Calculated properties

| compound | space group | system | theory | calculated band gap E_g [eV] | experimental value |
|---|---|---|---|---|---|
| monoclinic LaCuGa | #12 | - | GGA-PBEsol | 0.00 | - |
| monoclinic AlZn | #8 | lattice parameters set to AlCu values | r²SCAN | 0.00 | - |
| As2ZrO5 | Cmc21 | - | LC-ωPBE | 9.06 | - |
| La3CuGe3 | Imm2 | -3% biaxial strain in the (001) plane | HSE | 0.00 | - |
| monoclinic Nb5Ir | #10 | - | HSE | 0.00 | - |
| rhombohedral KMg4Sb3 | #166 | - | DD-r²SCANH | 1.54 | - |
| HfTiMnPt | P4mm | - | WC | 0.00 | - |
| triclinic Cu2TeI2Br4 | #2 | - | r²SCAN+D3(BJ) | 1.31 | - |
| orthorhombic LaCo3Pd2 | #65 | -2% [010] uniaxial strain | r²SCAN+rVV10 | 0.00 | - |
| orthorhombic Ga3In2N4Sb | #44 | - | HSE | 0.00 | - |
| tetragonal Si2C3 | #119 | at a pressure of 5 GPa | HSE | 2.08 | - |
| Y3NiCu2Al3 | P-62m | - | HSE | 0.00 | - |
| tetragonal ordered AlP0.2As0.8 | #119 | - | evGW0@PBEsol | 1.88 | - |
| Rb2HgZnF6 | Fm-3m | - | PBEsol+D3 | 1.66 | - |
| Hf4ZrRh | P4/mmm | - | HSE | 0.00 | - |
| tetragonal YInN2 | #141 | lattice parameters set to ScInN2 values | HSE | 2.81 | - |
| tetragonal Pd4S | #114 | +2.4% [100] uniaxial strain | mBEEF | 0.00 | - |
| cubic CrSe2 | #205 | lattice parameters set to CrS2 values | HSE | 0.00 | CrSe2 (1H (trigonal prismatic) monolayer, P63/mmc): band gap 0.75 eV (monolayer, film, nanostructure, scanning tunneling spectroscopy) |
| tetragonal CuAuSn | #129 | - | GGA-PBEsol | 0.00 | - |
| Li3PO4 | P-43m | - | LDA | 5.32 | Li3PO4 (γ, Pnma): band gap 8.0 eV (single crystal) |
| tetragonal ordered Sr0.5Ca1.5Zn | #99 | - | HSE | 0.00 | - |
| tetragonal CdIn2SnN4 | #121 | - | HSE | 0.60 | - |
| cubic TaAl | #198 | lattice parameters set to TaSi values | HSE | 0.00 | unstrained TaAl (phase not stated): band gap 0 eV (metallic, no gap) |
| tetragonal Y4FeRuNi2 | #139 | - | HSE | 0.00 | - |
| rhombohedral ordered MgSe0.25Te0.75 | #160 | lattice parameters set to Mg4STe3 values | HSE | 2.90 | - |
| Ca2SSe | R-3m | -0.75% uniaxial strain along [0001] | DD-PBE0 | 3.37 | - |
| tetragonal TiMoRu3Co3 | #99 | - | HSE | 0.00 | - |
| tetragonal BeCN2 | #119 | at a pressure of 10 GPa | HSE | 4.84 | - |
| SnGeSi4 | P3m1 | - | SCAN | 0.00 | - |
| trigonal BeCd2Te3 | #156 | (0001) biaxial strain, ε = -2.4% | evGW0@r²SCAN | 2.00 | - |
| Au3Al | P-6m2 | - | WC | 0.00 | - |
| SrBaNBr | R-3m | - | r²SCAN | 1.77 | - |